| compound | symmetry | functional | result | experimental value |
|---|---|---|---|---|
| cubic Cu4 Hf1 Te4 | P4̄3m | r2SCAN+rVV10 | calculated lowest direct bandgap 1.68 eV | - |
| monoclinic LiYO2 | P21/c | HSE06 | calculated lowest direct bandgap 5.79 eV; crystallographic density D_x 4.11 g/cm³; ΔE vs. competing phases 11 meV/atom | LiYO2 (phase not stated): density = 4.12 g/cm³ |
| monoclinic Cl6 Pd1 Zr1 | C2/m | HSE06+D3 | calculated lowest direct bandgap 3.10 eV; crystallographic density D_x 3.35 g/cm³; ΔE vs. competing phases 49 meV/atom | - |
| tetragonal thorium oxysulfide (ThOS) | P4/nmm | HSE06 | calculated lowest direct bandgap 2.02 eV | optical gap = 2.22 eV (at an unstated temperature, by optical absorption, on a single crystal) |
| tetragonal magnesium cobalt hydride (Mg₂CoH₅) | I4mm | HSE06 | calculated lowest direct bandgap 2.65 eV | - |
| Hg2I3Br | Cm | r2SCAN+rVV10 | calculated lowest direct bandgap 2.21 eV | - |
| Zn3O2Se | Cmc21 | HSE06 | calculated lowest direct bandgap 2.32 eV; crystallographic density D_x 5.73 g/cm³; ΔE vs. competing phases 80 meV/atom | - |
| cubic As1 Mg6 N2 Sb1 | Fm3̄m | HSE06 | calculated lowest direct bandgap 1.92 eV; calculated band-gap energy (incl. SOC) 1.73 eV | - |
| Ba2MoO5 | P4mm | HSE06 | calculated lowest direct bandgap 4.12 eV | - |
| orthorhombic Au1 Na1 Se1 | Cmcm | HSE06 | calculated lowest direct bandgap 2.80 eV | - |
| trigonal Au1 Mg1 S3 Sc1 | P3m1 | HSE06 | calculated lowest direct bandgap 3.15 eV | - |
| monoclinic Bi1 C2 K1 O6 | C2/c | r²SCAN | calculated lowest direct bandgap 4.67 eV; calculated band-gap energy (incl. SOC) 3.74 eV | - |
| monoclinic Cl1 F6 I2 Ta1 | C2/c | HSE06 | calculated lowest direct bandgap 2.10 eV | - |
| RaBeO2 | Cmce | HSE06 | calculated lowest direct bandgap 5.41 eV | - |
| hexagonal Ba2 Mn2 O1 Sb2 | P6₃/mmc | HSE06 | calculated lowest direct bandgap 1.62 eV; calculated band-gap energy (incl. SOC) 1.29 eV | band gap = 0.59 eV (single crystal, transport gap) |
| Pb2(C2O4)Br2 | C2/m | HSE06 | calculated lowest direct bandgap 4.01 eV | - |
| HgAl2S4 | Fd-3m | HSE06 | calculated lowest direct bandgap 2.37 eV; calculated band-gap energy (incl. SOC) 2.33 eV | - |
| orthorhombic tungsten dioxydiiodide (WO₂I₂) | Imm2 | HSE06 | calculated lowest direct bandgap 0.71 eV | - |
| trigonal As2 Co1 O6 | P3̄1m | r2SCAN+U | calculated lowest direct bandgap 3.25 eV | - |
| orthorhombic Bi2 Cs2 Sn1 | Ibam | HSE06 | calculated lowest direct bandgap 1.15 eV | - |
| monoclinic Al2 Ba1 Mg2 N4 | C2/m | r²SCAN | calculated lowest direct bandgap 2.80 eV | - |
| rhombohedral Ga1 Li1 Mg1 O6 Te1 | R3 | HSE06 | calculated lowest direct bandgap 4.31 eV; crystallographic density D_x 5.41 g/cm³; ΔE vs. competing phases 44 meV/atom | - |
| triclinic Ag1 O8 P2 Tl5 | P1 | r2SCAN+rVV10 | calculated lowest direct bandgap 2.19 eV | - |
| KZnSb | P-6m2 | HSE06 | calculated lowest direct bandgap 1.40 eV | - |
| TlF | Cmcm | HSE06 | calculated lowest direct bandgap 3.34 eV | - |
| trigonal Cs1 Cu3 S2 | P3̄m1 | HSE06 | calculated lowest direct bandgap 2.86 eV | - |
| orthorhombic Br3 Cs1 Cu2 | Cmcm | HSE06 | calculated lowest direct bandgap 3.09 eV | optical gap = 3.89 eV (powder, photoluminescence excitation peak at room temperature) |
| CsCu2ICl2 | P21/m | HSE06 | calculated lowest direct bandgap 3.59 eV | - |
| monoclinic H3 K1 Sn1 | Cm | HSE06 | calculated lowest direct bandgap 3.33 eV | - |
| Ag2PtO3 | C2/m | HSE06 | calculated lowest direct bandgap 1.42 eV; crystallographic density D_x 9.15 g/cm³; ΔE vs. competing phases 56 meV/atom | - |
| monoclinic Ba2 Cu2 Hg1 O4 | C2/m | HSE06 | calculated lowest direct bandgap 3.01 eV | - |
| 2H-LiNbS2 | P63/mmc | HSE06 | calculated lowest direct bandgap 1.98 eV | - |